According to DFT (PBE), GeHf₂O₆ in C222 has a formation energy from the elements of -2.6 eV atom⁻¹. At the PET-OMAD-S (machine-learned potential) level, Zn₃In₂Si₃N₈ in Pm (-1.5% uniaxial strain along [100]) shows an atomic volume of 11 Å3/atom. At the DFT (PBE) level, PbSiAs₂ in P3m1 (remark: doubtful: it includes the strain energy of another functional's geometry) shows a formation energy from the elements of 0.2 eV atom⁻¹. According to MS2, Sr3CaPtO6 in R-3c (remark: doubtful) has an electron effective mass m* of 3.37 m₀. Experimentally, unstrained InGaZnO4 (R-3m) has a band gap of 3.27 eV (powder, optical gap). According to DFT (PBEsol), IGZO in R3m (-1.2% biaxial strain in the (0001) plane) has a calculated VBM–CBM gap of 1.2 eV. According to DFT (PBE), lanthanum oxytelluride in I4/mmm (on the lattice of Dy2O2Te) has a calculated minimum direct energy gap of 2.053 eV. According to DFT-LDA, tin(II) chloride fluoride in P6₃/mmc has a mass per unit volume of 3.223 g/cm³, a mean NN distance of 2.401 angstrom, a unit-cell edge length a of 4.832 angstrom, a unit-cell parameter c of 8.824 angstrom and a mean distance between the tin site and the 2 closest atoms of 2.206 angstrom. At the DFT (PBEsol) level, In₂GeHfO₇ in Cm (-1.5% biaxial strain in the (001) plane) shows a unit-cell edge length a of 6.580 angstrom, a b lattice parameter of 8.775 angstrom, a unit-cell parameter c of 5.351 angstrom, a mass per unit volume of 6.474 g/cm³, a mean NN distance of 1.884 angstrom and a smallest first-neighbour distance of germanium of 1.722 angstrom. According to PBE+D3(BJ), W₂ZrS₆ in P3m1 (-1.5% biaxial strain in the (0001) plane) has a unit-cell edge length a of 3.221 angstrom, a unit-cell parameter c of 18.02 angstrom, a mass per unit volume of 6.676 g/cm³, a mean NN distance of 2.446 angstrom, a smallest first-neighbour distance of tungsten of 2.419 angstrom and a longest W–neighbour distance in the first coordination sphere of 2.421 angstrom. According to DFT-LDA, CsLuFeO₃ in Imm2 has a net magnetic moment μ of 0.4 μB/atom. According to DFT (r2SCAN), MoIrGe₂ in P2₁ (-1.6% biaxial strain in the (001) plane) has a unit-cell edge length a of 4.853 angstrom, a b lattice parameter of 4.764 angstrom, a unit-cell parameter c of 5.240 angstrom, a mass per unit volume of 11.88 g/cm³, a mean NN distance of 2.470 angstrom and a smallest first-neighbour distance of molybdenum of 2.500 angstrom. According to DFT (PBEsol), SnHfO₄ in P4̄2₁m has a mass per unit volume of 8.084 g/cm³, a mean NN distance of 2.070 angstrom, a unit-cell edge length a of 4.800 angstrom, a unit-cell parameter c of 6.441 angstrom and a mean distance between the hafnium site and the 6 closest atoms of 2.083 angstrom.